Q: What does r²SCAN give for SrMn2N2 (I4/mmm)?
A: The volume is 13.4 Å³/atom.

Q: What does r²SCAN give for CrN2 (P-6m2)?
A: The volume is 7.8 Å³/atom.

Q: What does r²SCAN give for SrAg2F8 (P4/mcc)?
A: The volume is 16.4 Å³/atom.

Task: estimate the r²SCAN result for CuCdO2 (I41/a).
Answer: volume 11.5 Å³/atom

Q: What does r²SCAN give for Hf2Nb2Fe4Ge3Si4 (Cmm2)?
A: The volume is 15.9 Å³/atom.

Task: estimate the r²SCAN result for K3LiGe4 (Pnma).
Answer: volume 29.2 Å³/atom

Q: What does r²SCAN give for Ba2PtSiO6 (R-3m)?
A: The volume is 12.9 Å³/atom.

Q: What does r²SCAN give for LuAlO2F2 (C2/c)?
A: The volume is 10.8 Å³/atom.

Task: estimate the r²SCAN result for Ti3MoN5 (Cm).
Answer: volume 10.3 Å³/atom

Q: What does r²SCAN give for Ca4O3 (P4/mmm)?
A: The volume is 17.2 Å³/atom.

Task: estimate the r²SCAN result for Cu2CdSiSeS3 (Cm).
Answer: volume 19.9 Å³/atom

Q: What does r2SCAN+rVV10 give for CsMoO3F (P4bm)?
A: The volume is 16.6 Å³/atom.

Q: What does r2SCAN+U give for La2Mo2O7 (I41/a)?
A: The volume is 13.6 Å³/atom.
In the lab, La2Mo2O7 (Pnnm) shows a volume of 13.05 Å³/atom (diffraction).

Task: estimate the r2SCAN+rVV10 result for Fe2PdS4 (P21/c).
Answer: volume 20.5 Å³/atom

Q: What does r2SCAN+rVV10 give for ScHS (P-6m2)?
A: The volume is 12.3 Å³/atom.

Q: What does r²SCAN give for VWCr2 (Cmme)?
A: The volume is 14.0 Å³/atom.